formula & space group & system & method & remark & result & measured \\
\hline
LiGaS$_2$ (lithium gallium disulfide) & P$\bar{4}$m2, No. 115 & - & DFT-PBEsol & without LO-TO splitting & highest optical phonon frequency at Γ 408 cm-1 & - \\
Cu$_3$V & Pm$\bar{3}$m, No. 221 & - & PBEsol+DMFT & - & max. long-lived d moment (PM state) 3.012 Bohr magnetons; max. d-shell μ$_{inst}$ 3.273 Bohr magnetons & - \\
In$_5$N$_2$P$_2$Sb & Cm, No. 8 & - & PET-OMat-S (machine-learned potential) & - & bulk modulus B$_0$ 67 GPa & - \\
RbAuF6 & R-3m & - & PET-MAD-S 1.6 (machine-learned potential) & without LO-TO splitting & highest optical phonon frequency at Γ 615 cm-1 & - \\
ordered Y$_2$Se$_{1.5}$S$_{0.5}$Te & C2, No. 5 & - & DFT-HSE06 & - & calculated band-gap energy 2.29 eV & - \\
Cl$_6$Cs$_2$GaLi & Fm$\bar{3}$m, No. 225 & at 1 gigapascals & SCAN+rVV10 & - & average volume per atom 24.4 A^3/atom & - \\
Sn2Ge3S2Se3 & R3m & - & DFT (LDA) & doubtful: it relaxed to a cell whose proportions differ from the given one's by over 8% & average volume per atom 22.1 A^3/atom & - \\
AlY2Sc & P4/mmm & - & DFT-HSE06 & - & minimum optical phonon frequency ω$_{min}$ at the Γ point (imaginary modes negative) 102.9 cm-1 & - \\
Mg3Pt3Ge & R-3m & on the lattice of Mg3Rh3Ge & mBEEF & - & density of states within about 0.2 eV of the Fermi energy 0.371 states/eV per atom & - \\
Cs$_2$CuF$_6$K double perovskite & - & biaxial ε$_∥$ = -1.6%, (111) plane & DFT-HSE06 & - & length of lattice vector a 8.978 Å; density 4.432 g/cc; ⟨d$_{NN}$⟩ 2.219 Å; shortest center-to-vertex distance in the Cs coordination polyhedron 3.160 Å; largest Cs–ligand distance in the first coordination shell 3.262 Å; ε$_{zz}$ (z normal to the (111) plane) 1.529 % & unstrained Cs2CuF6K (Fm-3m): a = 8.894 Å (diffraction) \\
ordered LaIn$_{0.5}$Ga$_{1.5}$Al$_2$ & Amm2, No. 38 & uniaxial strain ε = -0.8% along [001] & HSE12s & - & density of states within about 0.2 eV of the Fermi energy 0.454 states/eV per atom; strain energy 0.376 meV per atom; uniaxial tensile stress (negative in compression) -0.639 GPa & - \\
Cd$_6$O$_8$Ti & Fm$\bar{3}$m, No. 225 & - & r2SCAN+D3(BJ) & doubtful & mean high-frequency relative permittivity 5.133; orientationally averaged refractive index in the long-wavelength limit 2.266 & - \\
vacancy-ordered double perovskite rubidium hexachlorostannate(IV) & - & - & PET-MAD-S 1.6 (machine-learned potential) & - & formation energy per atom -1.77 eV per atom & formation enthalpy -1.761 eV/atom (powder, 298 K, solution calorimetry) \\
Cl$_5$CuFr$_2$ & P4/mmm, No. 123 & - & DFT-HSE06 & - & magnetization M 0.14 μ_B/atom & - \\
chalcopyrite copper indium selenide & I$\bar{4}$2d, No. 122 & - & B1WC & - & calculated band-gap energy 0.73 eV & band gap 1.0 eV (chalcopyrite, 298 K) \\
In$_4$La$_3$S$_{12}$Y & Pm, No. 6 & - & DFT-HSE06 & - & calculated direct band gap 2.445 eV & - \\
Ni4Ga3Ge & P4/mmm & - & DFT-r2SCAN & - & density of states within about 0.2 eV of the Fermi energy 0.388 states/eV per atom; isotropic shear modulus μ (Hill approximation) 39.41 GPa; VRH Young's modulus 109.7 GPa; elastic constant C$_{11}$ 201.7 GPa; elastic constant C$_{12}$ 150.7 GPa; elastic constant C$_{13}$ 153.3 GPa & - \\
post-perovskite magnesium metagermanate & Cmcm, No. 63 & uniaxial strain ε = +2.25% along [010] & PET-OMat-S (machine-learned potential) & - & strain energy 4.317 meV per atom; uniaxial tensile stress (negative in compression) 6.495 GPa & - \\
TiZrAg & I4mm & - & optPBE-vdW & - & average volume per atom 19.5 A^3/atom & - \\
NaLi2PBr6 & R-3 & - & DFT-r2SCAN & - & density 3.458 g/cc; ⟨d$_{NN}$⟩ 2.643 Å; length of lattice vector a 6.668 Å; length of lattice vector c 20.48 Å; average distance from the P site to its 6 nearest neighbors 2.590 Å & - \\
Li2SnN2 & P-3m1 & - & PBEsol+U & - & static dielectric constant κ 17.3 & - \\
beta-cristobalite silicon(IV) oxide & I$\bar{4}$2d, No. 122 & uniaxial strain ε = +2% along [110] & DFT-HSE06 & - & calculated direct band gap 7.597 eV & unstrained SiO2 (P42/mnm): optical gap 8.75 eV (single crystal, 290 K, optical absorption threshold) \\
Ba3SiS4O & R3m & - & DFT-HSE06 & - & average volume per atom 28.0 A^3/atom & - \\
ordered Zn$_{1.5}$Hg$_{0.5}$WO$_4$ & P1, No. 1 & uniaxial strain ε = +2.4% along [001] & mBEEF & - & calculated band-gap energy 1.56 eV & - \\